DFT results

Compound, Space group, System, Method, Remark, Result, experiment
B₂O₆SnZn, "R3̄, No. 148", -, r²SCAN, -, bulk modulus 170 GPa, -
zirconium nitride Zr₁₅N₁₆, "P1̄, No. 2", cobalt at an interstitial site (Coᵢ), r²SCAN, -, binding energy of an extra cobalt atom to the host lattice -0.88 eV; effective volume of one added cobalt atom -0.4 Å^3; net spin moment change of the simulation cell after inserting one cobalt atom 2.29 μB, -
ScHf4TaGe4, P4/m, -, GGA-PBEsol, -, ρ_calc 11.32 g/cm^3; ΔE vs. competing phases 32 meV/atom; DOS(EF) 0.90 per eV per atom, -
mercury cadmium telluride HgCdTe₂, "P4̄m2, No. 115", -, r2SCAN+rVV10, -, shear modulus 13 GPa; modulus of elasticity 36 GPa, -
Ti-Sn compound Ti₅Sn₄, "P6₃/mcm, No. 193", -, r²SCAN, -, ΔEf -0.38 eV atom⁻¹, -
Ru-Cd-In compound RuCdIn₂, "P4₂/mnm, No. 136", -, r2SCAN+rVV10, -, elongation ratio of the Wulff shape 1; equilibrium morphology flatness 1.004; relative area of the most exposed facet family in the Wulff construction 44 %; ⟨γ⟩_Wulff 1.24 J/m²; formation energy at a particle size of 5 nm 0.112 eV atom⁻¹; ECS sphericity 0.96, -
barium iron oxide BaFe₄O₇, "P6₃/m, No. 176", -, r²SCAN, -, volume 13.1 Å3/atom, volume 13.27 Å³/atom (diffraction)
Dy-Zn compound Dy₅Zn₃, "P4/mmm, No. 123", -, r²SCAN, -, ΔEf -0.29 eV atom⁻¹, -
Ni4GeSi3, P21/m, interstitial N, r²SCAN, -, binding energy of an extra nitrogen atom to the host lattice -1.55 eV; effective volume of one added nitrogen atom 9.1 Å^3; net spin moment change of the simulation cell after inserting one nitrogen atom 0.00 μB, -
Al₂₄NO₄₈Se₃Sr₁₆, "F4̄3m, No. 216", -, r²SCAN, -, ρ_calc 3.19 g/cm^3, -
triclinic magnesium pyroborate, -, -, HSE, -, ΔEf -2.73 eV atom⁻¹, -
BaTi5O11, P21/c, -, r²SCAN, -, ρ_calc 4.55 g/cm^3; ΔE vs. competing phases 1 meV/atom; E_coh 6.71 eV atom⁻¹, "density 4.58 g/cm³ (monoclinic, X-ray density, X-ray diffraction)"
Ba2LuSbO6, Fm-3m, -, r²SCAN, -, bulk modulus 149 GPa, -
InSe₃Si, "P3̄1m, No. 162", -, HSE, -, calculated minimum direct energy gap 2.00 eV; calculated E_gap with SO coupling 1.45 eV, -
perovskite LuGaO3, Pnma, -, r2SCAN+U, -, total magnetic moment per atom 0.00 Bohr magnetons per atom, -
Bi5PS6, C2/m, -, r²SCAN, -, ΔEf -0.26 eV atom⁻¹, -
aluminum tungsten oxide Al₂WO₆, "P4₂/mnm, No. 136", -, HSE, -, calculated band gap 3.05 eV, -
AlCdSbTe, "R3m, No. 160", "neutral cadmium vacancy (VCd), Cd-rich conditions", r2SCAN+rVV10, -, formation enthalpy 2.19 eV, -
samarium disilicate, "Fd3̄m, No. 227", -, r²SCAN, 4f levels left out, calculated band gap 5.34 eV, -
cadmium zinc selenide CdZnSe₂, "P4̄m2, No. 115", start: r²SCAN, GW (G0W0@r2SCAN), -, calculated band gap 2.16 eV, "CdZnSe2 (alloy, F-43m): band gap 2.1 eV (experimental value quoted from Adachi's 2009 compilation)"
strontium tin niobium oxide Sr₅SnNb₃₆O₉₆, "Pm, No. 6", -, r²SCAN, -, total magnetic moment per atom 0.00 Bohr magnetons per atom, -
VFeCoSi, F-43m, -, r²SCAN, -, volume 11.1 Å3/atom, -
calcium indate, "Fd3̄m, No. 227", -, HSEsol, -, calculated minimum direct energy gap 3.60 eV; calculated E_gap with SO coupling 3.60 eV; ρ_calc 5.70 g/cm^3; ΔE vs. competing phases 10 meV/atom, "CaIn2O4 (Pnma): band gap 3.2 eV (powder, approximate, RuO2-loaded photocatalyst)"
F₄₈K₈Li₈Pb₇V, "P312, No. 149", -, PBE0, -, ΔEf -2.59 eV atom⁻¹, -